DFT results

According to DFT-PBEsol, tetragonal Ba2CuCl4I2 [I4/mmm, tetragonal] has an average volume per atom of 33 Å³/atom.
At the PET-OMAD-S (machine-learned potential) level, Bi2O3 [P-3m1] (at 4.5 GPa) shows an average volume per atom of 15 Å³/atom. Experiment gives Bi2O3 (P-421c) at ambient pressure a volume of 16.88 Å³/atom (diffraction).
According to DFT-PBE, trigonal GaAl3N4 [P3m1, trigonal] has an average volume per atom of 11 Å³/atom.
At the MACE-MPA-0 (machine-learned potential) level, cubic Sr2HfSnO6 [Fm-3m, cubic] (2 GPa) shows an average volume per atom of 14 Å³/atom.
At the GFN1-xTB (tight binding) level, rock-salt GaP [Fm-3m, cubic] shows an average volume per atom of 19 Å³/atom. Experimentally, GaP (F-43m) has a volume of 20.24 Å³/atom (diffraction).
At the PET-MAD-S 1.6 (machine-learned potential) level, orthorhombic Pb2ZrTiO6 [Pmm2, orthorhombic] ((010) in-plane biaxial strain of -2.4%) shows an average volume per atom of 13 Å³/atom.
At the DFT-PBEsol level, monoclinic GaAlN2 [Cm, monoclinic] shows an average volume per atom of 11 Å³/atom.
According to GFN1-xTB (tight binding), tetragonal In7As6Sb [I-4m2, tetragonal] has an average volume per atom of 29 Å³/atom.
At the RPBE level, rutile HfO2 shows an average volume per atom of 13 Å³/atom. As measured, HfO2 (P21/c) has a volume of 11.53 Å³/atom (diffraction).
According to PET-OMat-S (machine-learned potential), trigonal SiC [P3m1, trigonal] has an average volume per atom of 11 Å³/atom. As measured, SiC (R3m) has a volume of 10.34 Å³/atom (diffraction).
At the DFT-r2SCAN level, monoclinic TaNbO5 [P2/m, monoclinic] shows an average volume per atom of 12 Å³/atom.
At the DFT-PBE level, hexagonal La2Au2SnAs [P-6m2, hexagonal] ((0001) in-plane biaxial strain of -3%) shows an average volume per atom of 25 Å³/atom.
According to PET-MAD-S 1.6 (machine-learned potential), tetragonal LaRhSi3 [I4mm, tetragonal] has an average volume per atom of 18 Å³/atom.
According to PET-OMat-S (machine-learned potential), Ru2IrNi [P-6m2] has an average volume per atom of 13 Å³/atom.
According to DFT-PBEsol, monoclinic MnZnS2 [Cm, monoclinic] has an average volume per atom of 20 Å³/atom.
According to PBE+U, orthorhombic Li2NiGaF7 [Ima2, orthorhombic] has an average volume per atom of 12 Å³/atom.